rhombohedral Sb [R-3m]
functional: DFT-LDA
remark: doubtful
electronic DOS in a window of about ±0.4 eV centered on the Fermi energy: 0.171 states/eV per atom

monoclinic Ga2O3, (100) face, 6.0 Å thick film
functional: PBE+D3
E_vac − E_CBM: 4.78 eV
lab value: electron affinity = 4 eV (single crystal, (100) face, photoemission spectroscopy)

wurtzite AlP [P63mc], (10-10) surface, 6.7 Å film
functional: AM05
surface energy σ: 0.82 J/m2

Ag6In8BiSb [Cm, No. 8]
functional: PET-MAD-S 1.6 (machine-learned potential)
incompressibility: 49 GPa

ordered NaReAs0.5P0.5 [P4mm, No. 99], tellurium at the phosphorus position (Te_P), +3% biaxial strain in the (001) plane, 1/4 doping
functional: DFT (PBE)
a-axis length: 4.085 Å
unit cell dimension c: 7.149 Å
⟨d⟩ from the doped site to its 4 NNs: 2.688 Å
ΔV_atom/V_atom: 1.668 %

Na2Li2AgCl3Br2 [Imm2, No. 44]
functional: DFT (r2SCAN)
remark: doubtful
harmonic mean of the directional hole effective masses: 1.775 mₑ

Mg3Au [P63/mmc], (0001) surface, 8.5 Å film
functional: DFT (PBE)
vacuum work function: 3.21 eV

Ni2AsI [P-6m2]
functional: DFT (PBE)
electronic DOS in a window of about ±0.2 eV centered on the Fermi energy: 0.679 states/eV per atom
⟨vF⟩: 3.685 10⁵ m/s